DFT results

* hexagonal TlI (P6_3/mmc): GW (G₀W₀@PBE) computed E_gap 4.04 eV; vs experiment: TlI (Cmcm): band gap 2.79 eV
* Hf2ZrSiO8 (Pmm2): PBEsol heat of formation -3.04 eV per atom
* tetragonal MgLa2O4 (I4/mmm), under biaxial strain of +1.6% in the (001) plane, other dimensions fixed: PBE energy relative to the unstrained structure 6.217 meV/atom, average in-plane stress (tensile positive) 4.386 GPa
* tetragonal HfSnO4 (I4_1md), pressurized to 15 GPa: LDA computed E_gap 3.00 eV
* monoclinic Ga5AlP6 (Cm): PET-OMAD-S (machine-learned potential) heat of formation -0.42 eV per atom
* cubic Cu3PdN (Pm-3m), -1.5% biaxial strain parallel to (110): PBEsol volume per atom 11.1 Å3/atom
* beta-Ge3N4 (P63/m), started as P63/m: SevenNet-0 (machine-learned potential) volume per atom 12.7 Å3/atom
* hexagonal MoSeTe (P-6m2), +1.2% biaxial strain parallel to (0001): rev-vdW-DF2 computed E_gap 0.44 eV
* orthorhombic RbSrCrO3 (Cmce): r²SCAN computed gap between occupied and unoccupied bands at the sampled k-points (may overestimate the band gap, reported as 0 below 0.1 eV) 0.95 eV
* WMoS3Te (P3m1), -1.5% biaxial strain in the (0001) plane: GW (G₀W₀@PBE) computed direct gap Eg,dir 1.538 eV
* PrFe2GaPb (I4mm): LDA (remark: not the ground state; 4f moments left out) magnetic moment 0.64 Bohr magnetons per atom
* α-Cr2O3: MACE-MPA-0 (machine-learned potential) volume per atom 10.3 Å3/atom; vs experiment: volume 9.64 Å³/atom (diffraction)
* Zr3MnNi2Ge6 (Immm): PBE heat of formation -0.56 eV per atom
* tetragonal Sr2TiCrO6 (P4/mmm), -2.25% biaxial strain parallel to (001): PET-OMat-S (machine-learned potential) energy relative to the unstrained structure 11.61 meV/atom, average in-plane stress (tensile positive) -7.484 GPa
* TiN, +1.5% biaxial strain parallel to (001): optB88-vdW computed E_gap 0.00 eV; vs experiment: unstrained TiN (rock-salt (B1), Fm-3m): band gap 0 eV (a metal, no gap)
* cubic TaC, +1.5% [111] uniaxial strain: PET-OMAD-S (machine-learned potential) volume per atom 11.0 Å3/atom; vs experiment: unstrained TaC (Fm-3m): volume 11.04 Å³/atom (diffraction)